DFT results

compound & symmetry & case & expt. & method & remark & result \\
\hline
monoclinic ZrO2 & - & - & smallest direct gap = 5.3 eV (monoclinic, electron energy loss spectroscopy) & LAK & - & calculated minimum direct energy gap 4.305 eV \\
HfZr3Cu2 & P2/m & +3% shear strain between [001] and [010] & - & GGA-PBE & - & average DOS within approximately ±0.4 eV of the Fermi level 0.691 states/eV per atom; total energy per atom referenced to zero strain 3.283 meV per atom; shearing stress 1.849 GPa \\
In4NP2Sb & P-4m2 & - & - & GGA-PBEsol & - & calculated Eg 0.0 eV \\
GaSc2N3 & P-3m1 & -1.6% uniaxial strain along [11-20] & - & PET-MAD-S 1.6 (machine-learned potential) & - & average volume per atom 11 A^3/atom \\
PbGe & F-43m & on the lattice of SnGe & - & r²SCAN & - & average DOS within approximately ±0.2 eV of the Fermi level 0.098 states/eV per atom \\
Sn3SSe5 & P3m1 & - & - & PBE+D3 & - & electron effective mass m* 0.27 m0 \\
rock salt TaC & - & - & bulk modulus = 344 GPa (room-temperature experiment of Brown et al. 1966) & RPBE & - & B0 316 GPa \\
PbBaH6 & R-3m & at 12 GPa & - & MACE-MPA-0 (machine-learned potential) & - & average volume per atom 11 A^3/atom \\
Pt2MoTaSe8 & P-6m2 & +1.6% uniaxial strain along [1-100], other dimensions held & - & GFN1-xTB (tight binding) & doubtful: it relaxed to a cell whose proportions differ from the given one's by over 8% & average DOS within approximately ±0.4 eV of the Fermi level 0.707 states/eV per atom; total energy per atom referenced to zero strain 1.040 meV per atom; longitudinal stress in uniaxial tension (+) or compression (−) 1.204 GPa \\
CrHfCa2O6 & Pm & - & - & PBE+U & - & total magnetic moment per atom 0.2 μ_B/atom \\
GeSi2N4 & P21/m & - & - & GGA-PBEsol & - & electron effective mass m* 0.42 m0 \\
Cd3Ga2SiO8 & Cm & - & - & WC & - & calculated minimum direct energy gap 0.764 eV \\
AlGaNAs & P3m1 & -3% biaxial strain in the (0001) plane, other dimensions held & - & r²SCAN & doubtful & density of states at the Fermi energy 0.114 states/eV per atom; total energy per atom referenced to zero strain 22.32 meV per atom \\
TlBiS2 & R-3m & - & band gap = 0.4 eV & AM05 & - & calculated Eg 0.5 eV \\
LaZn2 & Fd-3m & - & - & GGA-PBE & doubtful & average DOS within approximately ±0.2 eV of the Fermi level 0.485 states/eV per atom \\
GeSiO4 & P21/c & +1% uniaxial strain along [100], other dimensions held & - & rigid-ion Morse (force field) & - & total energy per atom referenced to zero strain 1.351 meV per atom; longitudinal stress in uniaxial tension (+) or compression (−) 4.682 GPa \\